Simulation summary

| compound | space group | case | method | remark | result | experimental value |
|---|---|---|---|---|---|---|
| Pb3ZrTi2O9 | P4/mmm | - | HSE06 | doubtful: the k-points may have missed a band edge, or a crossing of bands | calculated direct band gap 3.021 eV | - |
| NbSi4C3Ge2 | P3m1 | - | MACE-MPA-0 (machine-learned potential) | - | C11 218.9 GPa; C12 106.4 GPa; C13 61.30 GPa; C33 166.5 GPa; C44 -31.39 GPa | - |
| YCuOS | Pmm2 | +2.4% biaxial strain in the (001) plane | GGA-PBEsol | doubtful | average in-plane stress (tensile positive) 4.871 GPa | - |
| α-CsSnI3 | Pm-3m | -1.2% uniaxial strain along [111] | WC | - | atomic volume 46.8 Å^3/atom | unstrained CsSnI3 (Pnma): volume 43.59 Å³/atom (300 K, diffraction) |
| Na6PBi | R-3m | (0001) plane strained biaxially by +3.6% | GGA-PBEsol | - | lattice parameter along the a axis 5.343 Å; c lattice constant 25.09 Å; D_calc 3.035 g cm⁻³; mean nearest-neighbor separation 3.059 Å; minimum first-shell distance around Na 2.837 Å; longest Na bond length in the first coordination shell 3.870 Å | - |
| SnZnO2 | P-6m2 | - | MACE-MPA-0 (machine-learned potential) | - | atomic volume 15.1 Å^3/atom | - |
| Mg4H2O5 | P-3m1 | +1.5% uniaxial strain along [1-100] | PBE+D3(BJ) | - | average lateral strain -0.278 % | - |
| NaLiMn3O6 | C2 | +2% uniaxial strain along [100] | GGA-PBEsol | - | largest atomic spin magnetic moment 3.515 Bohr magnetons; E_strain 1.396 meV/atom; tension-positive uniaxial stress 2.405 GPa | - |
| W | - | (001) plane strained biaxially by +2% | GGA-PBEsol | doubtful | E_strain 20.55 meV/atom | - |
| CuF2 | - | sheet, +1.2% biaxial strain in its plane | RPBE+D3 | - | direction-averaged hole mass mh (harmonic mean) 2.033 m₀; largest atomic spin magnetic moment 0.690 Bohr magnetons | - |
| Cd2HgF6 | C2/m | - | SevenNet-0+D3(BJ) (machine-learned potential) | - | transverse sound velocity vt of the polycrystalline aggregate 1.464 km/s; Debye temperature ΘD from the average sound velocity 206.1 K | - |
| YSc2GaN4 | C2/m | - | vdW-DF-cx | - | calculated direct band gap 0.422 eV | - |
| CaCuAlSb2 | P3m1 | (0001) plane strained biaxially by +1.5% | GGA-PBEsol | - | perpendicular strain ε⊥ along the (0001) normal -1.395 % | - |
| CsLaZr2O6 | Amm2 | -3% uniaxial strain along [010] | GGA-PBE | - | longest Cs bond length in the first coordination shell 3.717 Å; average lateral strain 0.766 % | - |
| HfZrTi2O8 | Pm | - | HSEsol | - | calculated direct band gap 4.609 eV | - |
| ZnSiO3 | Ibam | under biaxial strain of +3% in the (001) plane, other dimensions fixed | MACE-MPA-0+D3(BJ) (machine-learned potential) | doubtful: it relaxed to a cell whose proportions differ from the given one's by over 8% | average in-plane stress (tensile positive) -7.472 GPa | - |
| Ni2PdIn3 | Cmmm | - | PET-OMat-S (machine-learned potential) | - | ΔHf -0.28 eV atom⁻¹ | - |
| SrZrN2 | R-3m | - | LDA | without LO-TO splitting | top zone-centre optical mode 602 cm-1 | - |
| Sn4S3Te5 | Pm | - | vdW-DF-cx | - | average DOS within approximately ±0.4 eV of the Fermi level 0.333 states/eV per atom | - |
| WMoC2 | Pmm2 | [100]–[010] shear strain: +1.12% | GGA-PBEsol | - | calculated band gap 0.00 eV | unstrained WMoC2 (hexagonal, P-6m2): band gap 0 eV (a metal, no gap) |
| BaAu4Bi2 | R-3m | (0001) plane strained biaxially by +1% | GGA-PBE | - | lattice parameter along the a axis 4.980 Å; c lattice constant 27.70 Å; D_calc 11.25 g cm⁻³; mean nearest-neighbor separation 2.989 Å; minimum first-shell distance around Bi 2.874 Å; longest Bi bond length in the first coordination shell 3.029 Å | - |
| SnReSe4 | P-6m2 | using the SnReS4 cell parameters | rev-vdW-DF2 | - | mean nearest-neighbor separation 2.612 Å; average Se-site bond length (3 nearest neighbors) 2.612 Å | - |
| In3GaTeSe3 | P3m1 | -3.6% strain along the [1-100] axis, no transverse cell relaxation | PBE+D3(BJ) | - | E_strain 7.661 meV/atom; tension-positive uniaxial stress -2.343 GPa | - |
| AuGaO2 | P4mm | - | GGA-PBE | - | average DOS within approximately ±0.2 eV of the Fermi level 0.324 states/eV per atom; mean Fermi velocity ⟨vF⟩ 2.219 10⁵ m/s | - |